First-principles data

rock salt ScN in No. 225 was studied in r2SCAN meta-GGA, where its shear modulus (Hill average) equals 168.4 GPa, its Young's modulus (Hill average) equals 400.2 GPa, its elastic constant C11 equals 419.5 GPa, its elastic constant C12 equals 110.9 GPa and its elastic constant C44 equals 178.6 GPa.
ZrSnSe4 in No. 82 was studied in SevenNet-0 (machine-learned potential), where its shear modulus (Hill average) equals 2.76 GPa, its Young's modulus (Hill average) equals 7.23 GPa, its elastic constant C11 equals 8.66 GPa, its elastic constant C12 equals 2.33 GPa, its elastic constant C13 equals 7.52 GPa and its elastic constant C33 equals 17.82 GPa.
Cd6SSe2Te3 in No. 8 was studied in Stillinger-Weber (force field), where its shear modulus (Hill average) equals 25.17 GPa and its Young's modulus (Hill average) equals 64.34 GPa.
monoclinic NaMnO2 was studied in DFT (PBE) (remark: not the ground state), where its shear modulus (Hill average) equals 55.02 GPa, its Young's modulus (Hill average) equals 135.0 GPa, its Poisson's ratio (Hill average) equals 0.227, its longitudinal speed of sound in a polycrystal equals 6.225 km/s, its transverse speed of sound in a polycrystal equals 3.701 km/s and its elastic Debye temperature equals 542.7 K.
PtPb4 in No. 68 was studied in PET-MAD-S 1.6 (machine-learned potential), where its shear modulus (Hill average) equals 13.37 GPa, its Young's modulus (Hill average) equals 36.01 GPa, its Poisson's ratio (Hill average) equals 0.347, its longitudinal speed of sound in a polycrystal equals 2.172 km/s, its transverse speed of sound in a polycrystal equals 1.052 km/s and its elastic Debye temperature equals 115.7 K.
In2Ga2SbAs2P in No. 25 was studied in PET-OMat-S (machine-learned potential), where its shear modulus (Hill average) equals 28.94 GPa and its Young's modulus (Hill average) equals 73.11 GPa.
Within PET-OMat-S+D3(BJ) (machine-learned potential), CrNbO4 in No. 63 (remark: not the ground state) is found to have a shear modulus (Hill average) of 56.33 GPa, a Young's modulus (Hill average) of 139.4 GPa, a Poisson's ratio (Hill average) of 0.237, a longitudinal speed of sound in a polycrystal of 6.036 km/s, a transverse speed of sound in a polycrystal of 3.543 km/s and an elastic Debye temperature of 498.8 K. Measurements on CrNbO4 (alloy, P42/mnm) find a shear modulus of 100 GPa and a Young's modulus of 253 GPa.
Within DFT (PBE), Tl2SnF6 in No. 164 is found to have a shear modulus (Hill average) of 6.42 GPa, a Young's modulus (Hill average) of 17.71 GPa, an elastic constant C11 of 38.69 GPa, an elastic constant C12 of 22.90 GPa and an elastic constant C13 of 16.70 GPa.
YbNbO4 in Cmmm was studied in MACE-MPA-0 (machine-learned potential), where its shear modulus (Hill average) equals 40.06 GPa, its Young's modulus (Hill average) equals 108.3 GPa, its Poisson's ratio (Hill average) equals 0.352, its longitudinal speed of sound in a polycrystal equals 5.177 km/s, its transverse speed of sound in a polycrystal equals 2.476 km/s and its elastic Debye temperature equals 344.2 K.
Within PET-OMat-S (machine-learned potential), Ga5BAs6 in No. 156 is found to have a shear modulus (Hill average) of 40.73 GPa, a Young's modulus (Hill average) of 101.2 GPa, an elastic constant C11 of 121.4 GPa, an elastic constant C12 of 39.92 GPa, an elastic constant C13 of 30.64 GPa and an elastic constant C33 of 145.4 GPa.
Li2ZrMoO6 in No. 146 was studied in MACE-MPA-0 (machine-learned potential), where its shear modulus (Hill average) equals 56.97 GPa, its Young's modulus (Hill average) equals 143.3 GPa, its elastic constant C11 equals 171.9 GPa, its elastic constant C12 equals 60.82 GPa, its elastic constant C13 equals 55.41 GPa and its elastic constant C33 equals 201.7 GPa.
In2GaN3 in No. 8 was studied in GFN1-xTB (tight binding), where its shear modulus (Hill average) equals 34.75 GPa, its Young's modulus (Hill average) equals 91.57 GPa, its Poisson's ratio (Hill average) equals 0.317, its Vickers hardness (empirical estimate) equals 5.248 GPa, its longitudinal speed of sound in a polycrystal equals 4.644 km/s and its transverse speed of sound in a polycrystal equals 2.402 km/s.
Within MACE-MPA-0 (machine-learned potential), Ga5SbP2As4 in No. 146 is found to have a shear modulus (Hill average) of 21.12 GPa, a Young's modulus (Hill average) of 56.20 GPa, an elastic constant C11 of 82.36 GPa, an elastic constant C12 of 42.43 GPa, an elastic constant C13 of 37.70 GPa and an elastic constant C33 of 96.78 GPa.
Within PET-OMat-S (machine-learned potential), WCrO4 in Immm (remark: doubtful: it relaxed to a cell whose proportions differ from the given one's by over 8%) is found to have a shear modulus (Hill average) of 100.0 GPa, a Young's modulus (Hill average) of 258.2 GPa, a Poisson's ratio (Hill average) of 0.290, a longitudinal speed of sound in a polycrystal of 6.786 km/s, a transverse speed of sound in a polycrystal of 3.688 km/s and an elastic Debye temperature of 546.2 K.
Within DFT (PBEsol), Li2HgSiTe4 in No. 121 is found to have a shear modulus (Hill average) of 10.02 GPa, a Young's modulus (Hill average) of 26.99 GPa, an elastic constant C11 of 42.97 GPa, an elastic constant C12 of 28.96 GPa and an elastic constant C13 of 22.61 GPa.
Within DFT (PBEsol), YSc2InN4 in I4/mmm is found to have a shear modulus (Hill average) of 122.2 GPa, a Young's modulus (Hill average) of 301.8 GPa, an elastic constant C11 of 342.1 GPa, an elastic constant C12 of 100.2 GPa and an elastic constant C13 of 120.2 GPa.
Within DFT (PBE), wurtzite CdSe is found to have a shear modulus (Hill average) of 14.67 GPa, a Young's modulus (Hill average) of 39.67 GPa, an elastic constant C11 of 65.44 GPa, an elastic constant C12 of 37.25 GPa and an elastic constant C13 of 30.69 GPa. Measurements on it find a shear modulus of 15 GPa (polycrystal, 298 K), a Young's modulus of 50 GPa, a C11 of 74.1 GPa (hexagonal, single crystal, 298 K), a C12 of 45.2 GPa (hexagonal, point group 6mm, single crystal) and a C13 of 39.3 GPa (single crystal, 298 K).
Zn3SSeTe in P3m1 was studied in MACE-MPA-0 (machine-learned potential), where its shear modulus (Hill average) equals 22.49 GPa, its Young's modulus (Hill average) equals 58.85 GPa, its elastic constant C11 equals 85.44 GPa, its elastic constant C12 equals 34.59 GPa, its elastic constant C13 equals 29.75 GPa and its elastic constant C33 equals 102.5 GPa.
Within MACE-MPA-0 (machine-learned potential), LaAgSTe in P21/c is found to have a shear modulus (Hill average) of 22.70 GPa, a Young's modulus (Hill average) of 59.71 GPa, a Poisson's ratio (Hill average) of 0.315, a longitudinal speed of sound in a polycrystal of 3.582 km/s, a transverse speed of sound in a polycrystal of 1.861 km/s and an elastic Debye temperature of 210.0 K.
CuFePt2F12 in No. 2 was studied in PET-OMat-S (machine-learned potential), where its shear modulus (Hill average) equals 18.82 GPa and its Young's modulus (Hill average) equals 46.04 GPa.
Within PET-OMAD-S (machine-learned potential), La2NP in No. 166 is found to have a shear modulus (Hill average) of 27.70 GPa, a Young's modulus (Hill average) of 75.31 GPa, an elastic constant C11 of 117.4 GPa, an elastic constant C12 of 83.91 GPa, an elastic constant C13 of 70.36 GPa and an elastic constant C33 of 120.4 GPa.
Within PBE+D3(BJ), LiBr in No. 216 is found to have a shear modulus (Hill average) of 6.00 GPa, a Young's modulus (Hill average) of 16.53 GPa, an energy relative to the rocksalt structure of 74.61 meV/atom, a Poisson's ratio (Hill average) of 0.377 and a longitudinal speed of sound in a polycrystal of 3.210 km/s. As measured, LiBr (NaCl structure, Fm-3m) has a shear modulus of 15.02 GPa (polycrystal, 298 K, Voigt-Reuss-Hill average of single-crystal constants, from single-crystal elastic constants) and a Young's modulus of 37.67 GPa (polycrystal, 298 K, Voigt-Reuss-Hill average of single-crystal constants, from single-crystal elastic constants). As measured, LiBr (rock salt, Fm-3m) has a Poisson's ratio of 0.253 (295 K, Hill average of single-crystal elastic constants, ultrasonic pulse) and a longitudinal speed of sound of 3.613 km/s (300 K, Hill average of single-crystal elastic constants, ultrasonic pulse).
SnSi3O8 in No. 44 was studied in SevenNet-0 (machine-learned potential), where its shear modulus (Hill average) equals 129.7 GPa, its Young's modulus (Hill average) equals 327.7 GPa, its highest zone-centre vibration of the computed cell equals 927.4 cm⁻¹ and its energy relative to the Cmmm order equals 8.507 meV/atom.
Within PET-OMAD-S+D3(BJ) (machine-learned potential), Be2TeS in P-4m2 is found to have a shear modulus (Hill average) of 53.30 GPa, a Young's modulus (Hill average) of 131.0 GPa, an elastic constant C11 of 173.1 GPa, an elastic constant C12 of 22.13 GPa, an elastic constant C13 of 50.53 GPa and an elastic constant C33 of 132.7 GPa.